Simulation summary

Within HSE06, Ge substituting for Mn (4-fold site) in CuMn5S8 [I-4m2] (1 in 10) is found to have a near-Fermi-level density of states (DOS, window half-width ≈ 0.4 eV) of 0.029 states/eV per atom, an electron spin polarization in an energy window around EF of -96.08 %, a net spin magnetic moment per cell of 11 μB and a maximum site-projected spin moment of 4.135 μB.

Within PBEsol, C at the N position (C_{N}) (site 7 of 8) in InGa7N8 [Pm] (1 in 16) is found to have a ΔE_sub of 3.49 eV.

The (010) surface of Pb4SSeTe2 [Cm] (11.0 Å film) was studied in HSE06, where its computed minimum vertical band gap equals 1.174 eV.

Cd3HgS2Te2 [P3m1] was studied in r2SCAN+D3(BJ) (remark: doubtful: it includes the strain energy of another functional's geometry), where its E_form equals -0.53 eV per atom.

Within HSE06, neutral O in an interstitial position (O_{i}) in Ca2Pd6Sn [P-3] (27-atom cell, from the pure elements) (remark: doubtful: it includes the strain energy of another functional's geometry) is found to have an E_f of -1.00 eV.

A neutral Ga vacancy (8-fold site) in BaIn4Ga3 [P4/mmm] (32-atom cell) was studied in PBEsol, where its near-Fermi-level density of states (DOS, window half-width ≈ 0.4 eV) equals 0.333 states/eV per atom.

Hf2NiCu3Al2 [P3m1] was studied in r2SCAN+rVV10 (remark: doubtful: it includes the strain energy of another functional's geometry), where its E_form equals -0.44 eV per atom.

Within PBEsol, a CuIrS2(100) slab [P21/m] (11.8 Å film) is found to have an E_surf of 0.69 J/m^2.

Fe2Co3Pd2 [C2/m] was studied in r2SCAN, where its near-Fermi-level density of states (DOS, window half-width ≈ 0.4 eV) equals 0.796 states/eV per atom, its electron spin polarization in an energy window around EF equals -69.52 % and its maximum site-projected spin moment equals 2.962 μB.

Na2NiPbO4 [P2/m] was studied in mTASK, where its maximum site-projected spin moment equals 1.731 μB.

Sb substituting for S in K2MoO2S2 [C2/c] (1 in 8) was studied in HSE06 (remark: doubtful: a missing or small moment may come from starting with too little spin, or none), where its computed widest DOS gap near the Fermi level EF equals 0.926 eV, its computed E_gap (HOMO-LUMO) equals 0.000 eV, its net spin magnetic moment per cell equals 0.000 μB and its maximum site-projected spin moment equals 0.000 μB.

Within HSE06, neutral Mg on the Rh site (Mg_{Rh}) (site 2 of 4) in Mg3LaRh8 [Cm] (36-atom cell) is found to have a near-Fermi-level density of states (DOS, window half-width ≈ 0.4 eV) of 0.512 states/eV per atom.

Within rev-vdW-DF2, TaSiC2 [P-4m2] is found to have a near-Fermi-level density of states (DOS, window half-width ≈ 0.4 eV) of 0.275 states/eV per atom.

Within HSE06, Au3Ag2CuIn2 [Cm] is found to have a computed band gap of 0.00 eV.

The (010) surface of Ni2GaS3 [Cc] (5.4 Å film) was studied in HSE06, where its near-Fermi-level density of states (DOS, window half-width ≈ 0.2 eV) equals 0.604 states/eV per atom.

A neutral vacancy on the Ta sublattice (V_{Ta}) in ScZrTaO6 [P42nm] (36-atom cell) was studied in LDA, where its computed widest DOS gap near the Fermi level EF equals 2.470 eV and its computed E_gap (HOMO-LUMO) equals 0.290 eV.

Rb at the Cs position (Rb_{Cs}) in caesium tetrafluoroborate [Pnma] (1 in 4) was studied in PBEsol, where its ΔE_sub equals 0.12 eV.

The (001) surface of LaRhSi2 [Cmcm] (4.2 Å film) was studied in HSE12s+SOC, where its workfunction equals 3.91 eV.

Hf3Zr13W2P18 [C2] (close pair) was studied in r2SCAN (remark: doubtful), where its defect–defect interaction energy (negative if attractive) equals -0.152 eV.

Au at the Zn position (Au_{Zn}) in MgAgZn2Se4 [I-42m] (1 in 8) was studied in PBEsol, where its near-Fermi-level density of states (DOS, window half-width ≈ 0.4 eV) equals 0.503 states/eV per atom.

A (010)-oriented slab of Al2BAs3 (about 11 Å thick (on the ordered crystal's own axes), with Sb for the outermost As) was studied in mBEEF, where its computed band gap equals 0.00 eV.

Neutral interstitial O (O_{i}) in Sc4O [Pm-3m] (35-atom cell) was studied in r2SCAN, where its max. displacement of host atoms equals 0.110 Å.

a ScTi5Co6(001) slab [Immm] (18.9 Å film) was studied in r2SCAN (remark: doubtful), where its near-Fermi-level density of states (DOS, window half-width ≈ 0.2 eV) equals 0.543 states/eV per atom, its electron spin polarization in an energy window around EF equals 32.84 % and its maximum site-projected spin moment equals 1.392 μB.

a clinopyroxene manganese metagermanate(001) slab (5.2 Å film) was studied in HISS (remark: not the ground state), where its magnetization M equals 1.00 μB/atom.

Within HSE06+D3, a sheet of Ga2Te5 [Cmc21] (1 layer) is found to have a computed band gap of 1.55 eV. When Ga2Te5 (I4/m) is measured, the smallest direct gap is 1.36 eV (film, optical absorption corrected for scattering).

Ta2Nb2C5 [Cm] was studied in r2SCAN, where its mean Ta–neighbor distance (6 nearest neighbors) equals 2.205 Å and its mean Nb–neighbor distance (6 nearest neighbors) equals 2.212 Å.

Within r2SCAN+rVV10, a freestanding sheet of TaMoS2Te2 [Pm] (1 layer) is found to have an E_form of -0.63 eV per atom.

Within HSE06, O at the N position (O_{N}) in Sr3IrN3 [P63/m] (1 in 12) is found to have a near-Fermi-level density of states (DOS, window half-width ≈ 0.4 eV) of 0.285 states/eV per atom.

InAl3GaBP6 [Cm] was studied in HSE06, where its E_form equals -0.41 eV per atom.

scheelite-type yttrium arsenate was studied in r2SCAN (remark: doubtful), where its orientationally averaged effective hole mass (harmonic average) equals 1.947 m_0.

a HfNiGe(010) slab [Pnma] (3.8 Å film) was studied in HSE06 (remark: doubtful), where its conduction band minimum below the vacuum level equals 4.29 eV.

The (100) surface of Ti3Pt3Ge2Si [Imm2] (8.3 Å film) was studied in TM (remark: doubtful: the gap is so narrow that the bands may be crossed or inverted), where its computed minimum vertical band gap equals 0.141 eV.